Calculated properties

PBEsol predicts that a (110)-oriented film of NiZn (~8 Å thick, outermost Zn replaced by Pt) has a maximum site-projected spin moment of 0.169 μB.
HSEsol predicts that a (100)-oriented surface of HfNF in Pmn2₁, orthorhombic (8.3 Å thick film) has a computed band gap of 2.9 eV.
HSE06@PBE predicts that a (10-10)-oriented surface of wurtzite zinc sulfide (10.0 Å thick film) has a computed band gap of 3.4 eV. In experiments on bulk ZnS (2H, P63mc), the band gap is 3.91 eV (2 K, gap at Gamma).
r2SCAN predicts that a sheet of Al2Ga2Te2SeS (remark: doubtful) has an ionisation energy of 5.2 eV.
revPBE+D3(BJ) predicts that Cu₂InGaO₄ in P-3m1, trigonal (remark: doubtful: the gap is so narrow that the bands may be inverted) has a directionally averaged hole effective mass (harmonic mean) of 3.570 mₑ.
PBE+rVV10L gives a neutral In vacancy defect (Vac_In) (site 3 of 4) in In₄GaAlAs₆ in P1, triclinic (24 atoms per supercell, pure elements as reference) (remark: doubtful: it includes the strain energy of another functional's geometry) an E_form of 2.3 eV.
PBEsol gives a neutral Al vacancy (site 2 of 6) in Al2PAs in Pm (24-atom cell) (remark: doubtful: the moment doesn't fit the electron count, so bands are partly filled on this k-mesh) a net spin magnetisation per cell of 0.729 μB and a maximum site-projected spin moment of 0.129 μB.
HSE06@PBE predicts that a (11-20)-oriented surface of B₂NP in R3m, rhombohedral (8.7 Å thick film) has a computed band gap of 1.1 eV.
PBEsol gives a (001)-oriented surface of zinc metasilicate in C2/m, monoclinic (11.0 Å thick film) a surface energy per unit area of 0.8 J m-2.
PBE+D3(BJ) predicts that HfZrS₂Se₂ in C2/m, monoclinic has a mean spacing of neighbouring layers of 5.947 Å.
PBEsol predicts that AgIn in P3m1, trigonal (remark: doubtful) has a density of electronic states g(E) within roughly 0.2 eV on either side of the Fermi level of 0.312 states/eV per atom.
PBEsol gives the (010) surface of Pt2Mo-type VNi2 in Immm (3.6 Å film) (remark: doubtful: it includes the strain energy of another functional's geometry) a surface energy per unit area of 3.5 J m-2.
PBEsol gives LiAgTa₂O₆ in R32, rhombohedral an electron effective mass of 0.60 mₑ.
HSE06 gives Ga substituting for Zn (site 2 of 2) in Zn3P2S8 in P-4n2 (1 in 6) a computed widest gap in the density of states around E_F of 2.026 eV and a computed energy separation between the highest filled and lowest empty states of 0.000 eV. In experiments on undoped Zn3P2S8 (P-4n2), the band gap is 3.12 eV (optical).
PBEsol gives a Ge substitutional on Ga (Ge_Ga) in zincblende gallium bismuthide (1/16 substitution) a density of electronic states g(E) within roughly 0.4 eV on either side of the Fermi level of 0.135 states/eV per atom.
PBE predicts that a Si substitutional on Al (Si_Al) (site 1 of 3) in RhNi₅Al₆ in P4/mmm, tetragonal (16.7% Si doping) has a density of electronic states g(E) within roughly 0.4 eV on either side of the Fermi level of 0.379 states/eV per atom.
PBE predicts that a (100)-oriented surface of PtNiAl₂ in Pmn2₁, orthorhombic (6.2 Å thick film) has a computed band gap of 0.0 eV.
PET-MAD-S 1.6 (machine-learned potential) gives a neutral W vacancy defect (Vac_W) in TaWC₂ in P-6m2, hexagonal (32 atoms per supercell, pure elements as reference) an E_form of 2.5 eV.
PBE gives the (010) surface of MgZnO2 in Cmmm (7.9 Å film) a mean NN distance of 1.914 Å, a slab thickness between the outermost nuclei of 6.977 Å and a shortest nearest-neighbor distance of 1.906 Å.
LDA gives Cd3SSeTe in P3m1 (remark: doubtful: it includes the strain energy of another functional's geometry) a formation energy from the elements of -0.5 eV per atom.
PBEsol predicts that a neutral Ni vacancy defect (Vac_Ni) in epsilon-nickel nitride (supercell of 24 atoms) has an average outward breathing displacement of the defect's nearest neighbours of 0.044 Å and a maximum displacement of a host atom from its unrelaxed position of 0.058 Å.
PBEsol predicts that the neutral O self-interstitial (Oᵢ) in wurtzite cadmium oxide in P6₃mc, hexagonal (-1% biaxial strain in the (0001) plane, 36-atom supercell) has a maximum displacement of a host atom from its unrelaxed position of 0.890 Å.
WC gives AgSnTeSe in R3m, rhombohedral a density of electronic states g(E) within roughly 0.2 eV on either side of the Fermi level of 0.308 states/eV per atom and a ⟨v_F⟩ of 7.796 10⁵ m/s.
PBEsol gives an In substitutional on Ge (In_Ge) in ilmenite-type zinc metagermanate (1/8 substitution) a ΔE_sub of 2.9 eV.